We ran r2SCAN+U on tetragonal F6KLiTi (P4/nmm, No. 129) (NM calculation) and found that its atomic volume is 13.8 A^3/atom.

In the lab, Cu(NO3)2 (Pmn21) shows a volume of 12.92 Å³/atom (diffraction). When monoclinic Cu(NO3)2 (cupric nitrate) (P21/c, No. 14) is calculated with r2SCAN, the atomic volume is 13.9 A^3/atom.

We ran r2SCAN on Mg7Sn2S11 (Immm) and found that its ΔHf is -1.26 eV atom⁻¹.

When orthorhombic Cs4Cu2O3 (Imm2, No. 44) is calculated with PBEsol, the atomic volume is 27.2 A^3/atom.

We ran PBE on Mg3V2B10 (Cmmm) and found that its mass per unit volume is 3.61 g/cc, its E_coh is 5.55 eV atom⁻¹ and its electronic density of states at the Fermi level N(EF) is 0.11 per eV per atom.

We ran r2SCAN+rVV10 on orthorhombic AuBiNa2 (Cmcm, No. 63) and found that its B0 is 28 GPa.

When YbGaAl (P63/mmc) is calculated with r2SCAN, the magnetization M is 0.00 μ_B/atom.

We ran HSE06 on rhombohedral TlNO3 (thallous nitrate) (R3m, No. 160) and found that its magnetization M is 0.00 μ_B/atom.

We ran r2SCAN on Li2AgBiO4 (C2/c) and found that its magnetization M is 0.00 μ_B/atom.

When orthorhombic Cd2OS (C222, No. 21) is calculated with HSE06, the computed VBM–CBM gap is 1.23 eV.

We ran DD-r2SCANH with spin-orbit coupling on tetragonal Bi2F5Na3O2 (I4/mmm, No. 139) and found that its computed VBM–CBM gap is 6.52 eV.

We ran a learned potential, harmonic, on a structure that the potential relaxed and DFT didn't on orthorhombic CrFLaO4 (Pnma, No. 62) and found that its frequency of the softest zone-centre optic mode with a machine-learning interatomic potential (negative when imaginary) is 8 cm⁻¹, its ML-potential frequency of the top Gamma-point phonon excluding the LO shift is 1014 cm⁻¹, its minimum phonon frequency over cell-doubling q-points with a machine-learned interatomic potential (negative values denote imaginary frequencies) is 13 cm⁻¹, its wavenumber of the largest imaginary mode from a machine-learned force field (written as negative, 0 if absent) is 0 cm⁻¹, its maximum phonon frequency (machine-learning potential) is 1023 cm⁻¹ and its average vibrational frequency calculated with a machine-learned force field is 357 cm⁻¹.

We ran r2SCAN on orthorhombic Al5Pt6Y3 (Immm, No. 71) and found that its ΔHf is -1.13 eV atom⁻¹.

We ran r2SCAN on hexagonal H3KV (P63/mmc, No. 194) and found that its highest magnetic moment on any atom is 1.66 Bohr magnetons, its net magnetization is 0.00 T and its energy by which FM order is favored over the best competing order is -341.7 meV per magnetic atom.

We ran r2SCAN on tetragonal N4P2Sr (I-4, No. 82) and found that its mass per unit volume is 3.77 g/cc and its E_coh is 4.92 eV atom⁻¹.

When RuTa2S2 (I4/mmm) is calculated with PBE, the computed VBM–CBM gap is 0.00 eV.